La₂NiSnO₆ (space group P2₁/c, no. 14) (+0.5% isotropic strain within the (001) plane) was studied in r2SCANh, where its calculated E_gap equals 3.98 eV.
Within DFT (r2SCAN), Pb₃ZrNb₂O₉ (space group P4/mmm, no. 123) is found to have a calculated E_gap of 0.00 eV.
Within r2SCAN+rVV10, TiTa (space group R-3m) is found to have a calculated E_gap of 0.00 eV.
high-temperature clinoenstatite (magnesium metasilicate) (under uniaxial strain of +1% in the [001] direction) was studied in DFT-PBE, where its calculated E_gap equals 4.49 eV. In the lab, unstrained MgSiO3 (enstatite, Pbca) shows a band gap of 8.8 eV (300 K, normal-incidence specular reflectance).
Within hybrid DFT (HSE06), B₂PSb (space group R3m, no. 160) is found to have a calculated E_gap of 0.97 eV.
Within GW (G0W0@PBE), MgO (space group P4/mmm) is found to have a calculated E_gap of 3.82 eV. As measured, MgO (magnesia, Fm-3m) has a band gap of 7.8 eV.
Within GLLB-SC, MgZn5S6 (space group Cm) (at 8 GPa) is found to have a calculated E_gap of 4.29 eV.
Ba₂SnTiO₆ (space group P4/mmm, no. 123) (2 GPa) was studied in hybrid DFT (HSE06), where its calculated E_gap equals 3.25 eV.
Ge2SnMgO4 (space group P4mm) (at 3 GPa) was studied in GLLB-SC, where its calculated E_gap equals 2.61 eV.
Mg₂Zn₂STe₃ (space group Cm, no. 8) was studied in PBE0@PBE, where its calculated E_gap equals 2.66 eV.
Within DFT (r2SCAN), Ni2GeSi (space group P21/c) is found to have a calculated E_gap of 0.00 eV.
Y3CCl5 (space group P-62m) was studied in DFT (r2SCAN), where its calculated E_gap equals 1.33 eV.
KLiHI (space group P4mm) (-1.5% biaxial strain in the (100) plane) was studied in DFT (LDA), where its calculated E_gap equals 3.56 eV.
CsCl-type RhIn (space group Pm3̄m, no. 221) was studied in PBE+SOC, where its calculated E_gap equals 0.00 eV.
InGaPSb (space group R3m, no. 160) (sheared by +4.5% between the [0001] and [11̄00] axes) was studied in DFT (LDA), where its calculated E_gap equals 0.00 eV.
Ba₃Pb₂O₇ (space group I4/mmm, no. 139) was studied in AM05 (remark: doubtful: the gap is so narrow that the bands may be crossed or inverted), where its calculated E_gap equals 0.06 eV.
Na₂Be₃S₄ (space group P6̄m2, no. 187) was studied in DFT-PBEsol, where its calculated E_gap equals 2.34 eV.
Within HSE06@PBE, AlB5As6 (space group Amm2) is found to have a calculated E_gap of 0.76 eV.
Within DFT-PBE, a 2D sheet of TiSnSe₄ (under an in-plane biaxial strain of -1.6%) is found to have a calculated E_gap of 0.00 eV.
Within GLLB-SC, strontium hydride (space group Pnma, no. 62) (lattice fixed to that of CaH₂) is found to have a calculated E_gap of 5.55 eV.
Within DFT-PBE, B₄N₃P (space group Cm, no. 8) is found to have a calculated E_gap of 1.57 eV.
sodium borohydride (space group P4₂/nmc, no. 137) was studied in HSE06@PBE, where its calculated E_gap equals 7.40 eV.
TaNbN2 (space group C2/m) (-3% biaxial strain in the (001) plane) was studied in revPBE, where its calculated E_gap equals 0.00 eV.
Within hybrid DFT (HSE06), Ba2HfPbO6 (space group P4/mmm) (+2.4% uniaxial strain along [001], other dimensions held) is found to have a calculated E_gap of 1.24 eV.
CaAl2HfO6 (space group I-42m) was studied in HSE06@PBE, where its calculated E_gap equals 4.99 eV.
Within DFT (r2SCAN), RhCoPt₂ (space group C2/m, no. 12) (under uniaxial strain of +2% in the [001] direction) is found to have a calculated E_gap of 0.00 eV.
Pd₄Ni₃ (space group R3̄m, no. 166) was studied in DFT-PBE, where its calculated E_gap equals 0.00 eV.
Zr₃Ga₂ (space group P4/mbm, no. 127) was studied in DFT-PBE, where its calculated E_gap equals 0.00 eV.
wurtzite aluminum phosphide (space group P6₃mc, no. 186) was studied in DFT (LDA), where its calculated E_gap equals 1.77 eV. Experiment gives AlP (F-43m) a band gap of 2.5 eV.
Within PBE+D3(BJ), demicheleite-(Cl) (BiSCl) (space group Pnma) (+1.5% uniaxial strain along [001]) is found to have a calculated E_gap of 1.82 eV. In experiments on unstrained BiSCl (Pnma), the band gap is 1.9 eV (powder).
Within HSE06@PBE, Pb₂ZnF₆ (space group I4/mmm, no. 139) (5 GPa) is found to have a calculated E_gap of 6.12 eV.
Within DFT-PBE, YLaCl₆ (space group P6̄, no. 174) is found to have a calculated E_gap of 3.89 eV.